| crystal | space group | system | experiment | functional | remark | result |
|---|---|---|---|---|---|---|
| CuIn | P63/mmc | - | - | r²SCAN+D3(BJ) | - | volume per atom 18.2 Å^3/atom |
| tetragonal Au$_{8}$FeMnSc$_{2}$ | I4/mmm | - | - | PBEsol+SOC | - | average DOS within approximately ±0.4 eV of the Fermi level 0.556 states/eV per atom; maximum site-projected spin moment 3.916 μ_B; maximum absolute site-resolved orbital moment m$_{orb}$ 0.019 μ_B |
| trigonal BaAl$_{2}$SiSn | P3m1 | - | - | PBEsol | - | average DOS within approximately ±0.2 eV of the Fermi level 0.262 states/eV per atom; unscreened plasma energy averaged over polarisation directions 2.477 eV; intraband plasma frequency ω$_{p}$ (E ∥ ab) 2.887 eV; c-axis Drude plasma frequency 1.316 eV; directionally averaged resistivity–mean free path product 40.79 10⁻¹⁶ Ω m²; in-plane ρ$_{0}$ × λ (⊥ c) 30.86 10⁻¹⁶ Ω m² |
| monoclinic CaSr$_{3}$BaO$_{5}$ | Cm | - | - | r2SCAN | - | static k value 48.2 |
| rhombohedral Au$_{3}$Na$_{2}$KSb$_{2}$ | R$\bar{3}$m | - | - | PET-OMAD-S (machine-learned potential) | - | formation energy -0.39 eV atom⁻¹ |
| tetragonal Na$_{2}$FrAsTe$_{4}$ | I$\bar{4}$2m | - | - | r2SCAN | doubtful | mean electronic dielectric constant ε$_{∞}$ 5.263; direction-averaged n(0) 2.294 |
| FrCs3Br4Cl4 | Amm2 | - | - | HSE06 | - | maximum zone-centre vibrational frequency of the computational cell 260.4 cm⁻¹; energy relative to the composition-weighted average of FrBrCl and CsBrCl in their C2/m forms 0.452 meV/atom |
| AlSeCl7 | P1 | at 8 GPa | AlSeCl7 (P1) at ambient pressure: volume 28.02 Å³/atom (diffraction) | r²SCAN+D3(BJ) | - | volume per atom 20.6 Å^3/atom |